First-principles data

| Crystal | Symmetry | System | Functional | Remark | Ionization potential [eV] | observed |
|---|---|---|---|---|---|---|
| monoclinic zirconium disulphide | P2_1/c | (010) slab, 6.3 Å film | DFT (PBEsol) | - | 4.40 | ZrS2 (P-3m1): ionisation energy 6.9 eV (single crystal, (001) face, photoemission threshold) |
| trigonal Mg2Zn2S3Se | P3m1 | (11-20) slab, 9.9 Å film | DFT (LDA) | - | 6.03 | - |
| Pb3Sn2SSe4 | R3m | (11-20) surface, 8.5 Å film | DFT (LDA) | - | 4.70 | - |
| 1T-hafnium(IV) selenide | - | freestanding sheet, 3 layers | PBE0@PBE | - | 6.25 | - |
| WSSe | P-3m1 | sheet, 1 layer | PBE+D3(BJ) | doubtful | 5.73 | - |
| ZrTiO4 | C2/m | (100) surface, 10.1 Å film | PBE+U | - | 5.57 | - |
| orthorhombic HfSnO4 | Pnc2 | (010) slab, 9.8 Å film | DFT (r2SCAN) | - | 7.94 | - |
| rhombohedral ScGaN2 | R-3m | (10-10) slab, 3.6 Å film | DFT (PBEsol) | - | 4.45 | - |
| Cr2F3Cl3 | - | freestanding sheet | hybrid DFT (HSE06) | doubtful | 8.25 | - |
| rhombohedral Li2TaNbO6 | R-3 | (11-20) slab, 5.2 Å film | HSE06@PBE | doubtful: the cells may differ in a second way, such as a distortion that only some of them made, so their differences needn't come from the stated change | 7.85 | - |
| HT-clinoenstatite magnesium metasilicate | - | (001) slab, 9.8 Å film | DFT (PBEsol) | - | 6.20 | - |
| Li2GeO3 | Cmc21 | (110) surface, 9.5 Å film | HSE06@PBE | - | 7.35 | - |
| MgZn3O4 | P3m1 | (11-20) surface, 4.9 Å film | r²SCAN+rVV10 | - | 5.92 | - |
| SrCaH4 | - | (010) slab, about 14 Å thick (on the ordered crystal's own axes), with Cl for the outermost H | DFT (PBE) | - | 5.71 | - |
| monoclinic Zn5S3Se2 | C2 | (100) slab, 8.6 Å film | DFT (LDA) | - | 5.68 | - |
| chromium silicon tritelluride | - | freestanding sheet | LAK | - | 5.17 | - |
| rhombohedral scandium sesquitelluride | R-3m | freestanding sheet, 1 layer | hybrid DFT (HSE06) | - | 5.60 | - |
| beta-disilver selenide | - | (100) slab, 4.5 Å film | HSEsol | - | 6.12 | - |
| 2H-stannic sulfide | - | freestanding sheet, 1 layer | PBE0@PBE | - | 7.69 | SnS2 (P-3m1): ionisation energy 6.54 eV |
| zinc-blende SiGe | F-43m | (110) surface, 21.5 Å film, hydrogen-capped | DFT (PBE) | - | 4.42 | - |
| zinc-blende GaBi | F-43m | (110) surface, 9.0 Å film | r²SCAN+rVV10 | - | 4.19 | - |
| In3AlGa2Se6 | - | freestanding sheet | DFT (LDA) | doubtful | 6.29 | - |
| monoclinic BaSeS | Cc | (010) slab, 9.9 Å film | DFT (PBE) | - | 4.36 | - |
| trigonal AlBN2 | P3m1 | (11-20) slab, 8.6 Å film | hybrid DFT (HSE06) | - | 5.82 | - |
| rhombohedral Bi2Se3 | R-3m | sheet, 1 layer | PBEsol+D3(BJ) | - | 5.96 | - |
| rhombohedral KO3Br | R3m | (11-20) slab, 8.9 Å film | HSEsol | - | 7.70 | - |
| boron monophosphide | - | (110) slab, about 11 Å thick, with N for the outermost P | vdW-DF-C09 | - | 5.10 | - |
| monoclinic Sb4S3Se3 | P2/m | freestanding sheet, 1 layer | HSE06@PBE | - | 5.73 | - |
| orthorhombic YScInN3 | Imm2 | (010) slab, 9.5 Å film | rVV10 | - | 4.13 | - |
| trigonal MgZnO2 | P3m1 | (11-20) slab, 9.8 Å film | HSE06@PBE | - | 7.23 | - |
| BN | F-43m | (110) surface, 5.1 Å film | HSE06@PBE | - | 7.41 | - |
| orthorhombic Zn2NCl | Pna2_1 | (010) slab, 7.3 Å film | DFT (PBEsol) | - | 6.28 | - |